1. LiZnN (F-43m): GW (G₀W₀@PBE) calculated minimum direct energy gap 1.083 eV [expt.: band gap 1.91 eV (at an unstated temperature)]
2. PdNi3GeSi3 (Pm): DFT-PBEsol ΔEf -0.53 eV/atom
3. δ-MoN (P63mc), biaxial ε∥ = +2%, (0001) plane: DFT-PBE lattice parameter a 5.868 Å, c 5.595 Å, theoretical density 8.755 g cm⁻³, mean nearest-neighbour distance 2.157 Å, minimum first-shell distance around Mo 2.145 Å, longest Mo–X distance (X = first-shell neighbor) 2.241 Å [expt.: unstrained MoN (hexagonal, N superlattice, P63mc): a = 5.725, c = 5.608 Å; unstrained MoN (phase not stated): density 9180 kg/m³, or 9.18 g/cm³]
4. AlN (Fm-3m): DFT-PBEsol (remark: without LO-TO splitting) highest Γ-point phonon frequency 465 1/cm [expt.: AlN (F-43m): highest zone-centre phonon 646 cm⁻¹ (film, infrared spectroscopic ellipsometry)]
5. Sc3TiN4 (Pm-3m), [111] axis strained uniaxially by +2%: DFT-PBE calculated band gap Eg 0.00 eV
6. Ti2CoPtSi2 (P21/m), [100] axis strained uniaxially by +2.4%: SevenNet-0 (machine-learned potential) strain energy 2.573 meV per atom, σ (uniaxial, tension positive) 2.341 GPa
7. ZnSnN2 (R3m), +1% biaxial strain in the (0001) plane: DFT (LDA) average volume per atom 13.3 A^3/atom
8. Ta2CN (P3m1), biaxial ε∥ = -2%, (0001) plane: DFT (r2SCAN) calculated band gap Eg 0.00 eV